Calculated properties

Crystal, Space group, experiment, Functional, Result
orthorhombic Ba2TaN3, "Cmce, orthorhombic", -, HSE06, computed least direct gap 2.94 eV; computed band gap with spin-orbit coupling 2.88 eV; computed least direct gap with spin-orbit coupling 2.93 eV
rhombohedral scandium(III) iodate (Sc(IO3)3), "R-3, rhombohedral", Sc(IO3)3 (P63): band gap 4.52 eV (UV-vis-NIR optical absorption edge), HSE06, computed least direct gap 5.28 eV; computed band gap with spin-orbit coupling 5.22 eV; computed least direct gap with spin-orbit coupling 5.22 eV
tetragonal Mg4TeSe2S, "P-4m2, tetragonal", -, HSE06, computed least direct gap 3.05 eV; computed band gap with spin-orbit coupling 2.79 eV; computed least direct gap with spin-orbit coupling 2.79 eV
rhombohedral aluminium monosulfide (AlS), "R-3m, rhombohedral", -, HSE06, computed least direct gap 3.26 eV; computed band gap with spin-orbit coupling 2.12 eV